Computed values

## MnSn2 [I4/mcm], 120-degree spiral spin configuration
PBEsol results
density of states N(E) averaged over approximately EF ± 0.4 eV: 0.918 states/eV per atom
maximum local spin moment: 2.000 μ_B
E − E(FM start): 168.4 meV per Mn atom
experiment: MnSn2 (I4/mcm): ordered moment 2.33 μB (for Mn, neutron diffraction)

## Co2Ge [Pnma], +0.8% uniaxial strain along [010]
PBEsol results
density of states N(E) averaged over approximately EF ± 0.4 eV: 1.069 states/eV per atom
spin polarisation in the vicinity of the Fermi level: -25.20 %
maximum local spin moment: 0.684 μ_B
strain-induced change in total energy: 0.428 meV/atom
uniaxial stress (+ tensile, − compressive): 1.844 GPa

## MnAu9Cu2 [P4/mmm], external pressure of 5 GPa
PBEsol results
density of states N(E) averaged over approximately EF ± 0.4 eV: 0.369 states/eV per atom
spin polarisation in the vicinity of the Fermi level: -28.22 %
maximum local spin moment: 3.910 μ_B

## Pt9AuSn2 [P4/mmm], (001) biaxial strain, ε = +1%
r²SCAN results
density of states N(E) averaged over approximately EF ± 0.4 eV: 0.771 states/eV per atom
average in-plane stress (tensile positive): 1.739 GPa

## MoMnAs [P4/nmm]
r²SCAN+rVV10 results
density of states N(E) averaged over approximately EF ± 0.4 eV: 0.468 states/eV per atom
energy difference ΔE with respect to the F-43m ordered configuration: 329.7 meV/atom

## La3Cr2N6 [I4/mmm], magnetic moments reversed on every other (110) plane
PBEsol results
density of states N(E) averaged over approximately EF ± 0.4 eV: 0.608 states/eV per atom
maximum local spin moment: 0.219 μ_B
energy referenced to the state obtained from a ferromagnetic (FM) initial guess: 0.42 meV per Cr atom

## Ag2SnBi [P3m1]
MGGAC results
density of states N(E) averaged over approximately EF ± 0.4 eV: 0.399 states/eV per atom

## C4N5S3 [P-1], external pressure of 1 GPa
HSE06+D3(BJ) results
density of states N(E) averaged over approximately EF ± 0.4 eV: 0.139 states/eV per atom